| compound | symmetry | method | volume per atom [Å3/atom] | observed |
|---|---|---|---|---|
| La4Ir2Pt | I-42d, #122 | r2SCAN | 26 | - |
| Sr2CuAuSb2 | P-6m2, #187 | r2SCAN+rVV10 | 27 | - |
| CaIn4Bi2 | P21/c | r2SCAN+rVV10 | 30 | - |
| C11H20Cl3GaN2 | P-1, #2 | r2SCAN+rVV10 | 10 | - |
| PmAcS3 | Pnma | r2SCAN+rVV10 | 25 | - |
| EuY2S3 | P-3m1, #164 | r2SCAN | 22 | - |
| CaSc2Pd4Zn | R-3m, #166 | r2SCAN | 18 | - |
| LaPdAuSn | P6_3mc, #186 | r2SCAN | 23 | - |
| CePt4B | P6/mmm, #191 | r2SCAN | 17 | - |
| Cs3RbTl2Br6 | C2/m, #12 | r2SCAN+rVV10 | 42 | - |
| La3Fe7Ga2 | R-3m | r2SCAN | 17 | - |
| Sc2O2S | Fddd, #70 | r2SCAN | 14 | Sc2O2S (P63/mmc): volume 13.43 Å³/atom (diffraction) |
| Ti5Zn | P-62m, #189 | r2SCAN | 17 | - |
| Cs4La3AcTe8 | R-3m | r2SCAN+rVV10 | 44 | - |
| Mg5Zr | C2/m | r2SCAN | 22 | - |
| Mn2Pd4GaSb | R-3m, #166 | r2SCAN | 16 | - |